Computed values

1. Li1 Na1 Nb1 O6 Ta1 [R3]: DFT (PBE) average electron effective mass 1.40 m_0
2. Heusler FeCo2In [Fm-3m], Cu substituting for Co, 1 in 16: DFT (PBEsol) cell spin magnetic moment 39.99 Bohr magnetons, maximum atom-resolved spin moment 2.801 Bohr magnetons
3. ordered Sn0.5Ge0.5O2 [Cmmm]: GLLB-SC calculated band-gap energy 2.90 eV
4. calcium zinc oxide CaZnO2 [R-3m], (11-20) slab, 6.4 Å thick layer: DFT (r2SCAN) conduction band minimum below the vacuum level 2.27 eV
5. As1 Ga1 In1 Sb1 [P3m1]: DFT (LDA) cell volume per atom 27.8 A^3/atom
6. Li-Mg compound Li2Mg [Cmcm]: r²SCAN+D3(BJ) E_form -0.03 eV per atom
7. Mo1 Se1 Te1 [R3m], sheet, 3-layer stack: PBE+D3(BJ) cleavage energy Ecl 0.68 J m-2
8. (010) marcasite-type osmium diphosphide surface, 8.8 Å thick layer: DFT (PBEsol) surface energy γ 2.16 J m-2
9. ordered In0.5Ga0.5O [P3m1], sheet, layer number N = 1: PBE+D3(BJ) average nearest-neighbor distance ⟨dNN⟩ 1.985 Å, geometric thickness (center to center of the outermost atoms) 3.858 Å, unit-cell edge length a 3.202 Å
10. zinc germanium nitride (ZnGeN2) [R3m], (11-20) slab, 8.0 Å thick layer: DFT (PBEsol) ionisation energy 5.50 eV
11. zinc tungsten nitride Zn3WN4 [Pmn21]: DFT (r2SCAN) unit-cell edge length a 6.524 Å, unit-cell parameter b 5.647 Å, unit cell dimension c 5.318 Å, density ρ 7.391 g/cm^3, average nearest-neighbor distance ⟨dNN⟩ 1.932 Å, mean Zn–neighbor distance (4 nearest neighbors) 2.039 Å [lab value: a = 6.56, b = 5.681, c = 5.324 Å (synchrotron powder XRD, on the paper's own axes)]
12. Cd3F2Br3Cl [Fmm2]: optB88-vdW cell volume per atom 30.0 A^3/atom
13. Ga3Al2AsSb4 [Cm], (010) surface, 6.4 Å film: rev-vdW-DF2 calculated band-gap energy 0.00 eV
14. In4AlAs3PSb [P1]: DFT (PBEsol) E_form -0.21 eV per atom
15. cesium mercury oxide Cs2HgO2 [I4/mmm], (110) slab, 12.8 Å thick layer: DFT (LDA) conduction band minimum below the vacuum level 1.93 eV
16. Ga2AlPAs2 [I-4m2]: PET-OMAD-S (machine-learned potential) lowest optical phonon frequency at Γ (imaginary shown as negative) 72.58 cm^-1
17. Fe-Ni compound FeNi2 [I4/mmm]: EAM (force field) C44 241.5 GPa, ν (Hill average) 0.284, longitudinal sound speed in the polycrystalline material 7.125 km/s, transverse elastic wave velocity in the polycrystal 3.913 km/s, θD^el 593.4 K
18. ordered ZnS0.5Se0.5 [P3m1]: DFT (PBE) E_form -0.74 eV per atom
19. Pd-Ni compound PdNi [R-3m]: DFT (LDA) total magnetic moment per atom 0.53 Bohr magnetons per atom
20. CaCu5-type LaCu5: DFT (r2SCAN) unit-cell edge length a 5.145 Å, unit cell dimension c 4.076 Å, density ρ 8.115 g/cm^3, average nearest-neighbor distance ⟨dNN⟩ 2.596 Å, mean Cu–neighbor distance (6 nearest neighbors) 2.532 Å [lab value: a = 5.169 Å (CaCu5 type)]
21. indium gallium nitride InGa2N3 [P3m1], neutral point defect V_In (site 2 of 2), periodic cell with 36 atoms: PBE0 (remark: doubtful: the step to a band edge, which was taken from another method's bands, may not hold here) calculated width of the largest electronic gap close to EF 1.107 eV, calculated occupied-unoccupied gap 1.107 eV
22. Co-Ag compound CoAg [P-6m2]: DFT (LDA) unit-cell edge length a 2.639 Å, unit cell dimension c 4.402 Å, density ρ 10.44 g/cm^3, average nearest-neighbor distance ⟨dNN⟩ 2.639 Å, mean Ag–neighbor distance (12 nearest neighbors) 2.658 Å
23. monoclinic hafnium oxide, neutral point defect V_O (4-fold site), 24-atom supercell, O-rich conditions: MACE-MPA-0+D3(BJ) (machine-learned potential) ΔEf 6.75 eV
24. ZnSiN2 [R3m], (11-20) surface, 6.1 Å film: DFT (LDA) conduction band minimum below the vacuum level 4.41 eV